formula & symmetry & case & functional & remark & volume per atom [Å^3/atom] & measured \\
\hline
SnHgAg2S4 & I-42m, tetragonal & [001] axis strained uniaxially by -0.5% & MACE-MPA-0 (machine-learned potential) & - & 25.5 & - \\
SnMgSe2 & P63mc & - & LDA & - & 26.7 & - \\
NbMo3 & P4/mmm & - & TM & - & 16.1 & - \\
GaInB2N3Sb & Cm, monoclinic & - & MACE-MPA-0 (machine-learned potential) & - & 16.9 & - \\
B2PSb & P-4m2, tetragonal & - & PET-MAD-S 1.6 (machine-learned potential) & - & 14.6 & - \\
TaTi2Mo9 & Immm & - & r2SCAN & - & 15.7 & - \\
OsNb2 & P-3m1, trigonal & - & HSE06 & - & 16.3 & - \\
NbN & Fm-3m, cubic & - & LAK & doubtful: the pseudopotential, basis or grid may have caused an error & 11.4 & volume = 10.47 Å³/atom (diffraction) \\
CaTe & Pm-3m & - & HSE06 & - & 30.0 & CaTe (Fm-3m): volume = 31.93 Å³/atom (diffraction) \\
RuGe2 & C2/m, monoclinic & [100] axis strained uniaxially by +0.5% & LDA & - & 15.3 & - \\
CaRb2BrClI2 & Immm, orthorhombic & - & PBEsol & - & 38.9 & - \\
Nb2TaC2 & R-3m, rhombohedral & - & r2SCAN+D3(BJ)+SOC & - & 12.7 & - \\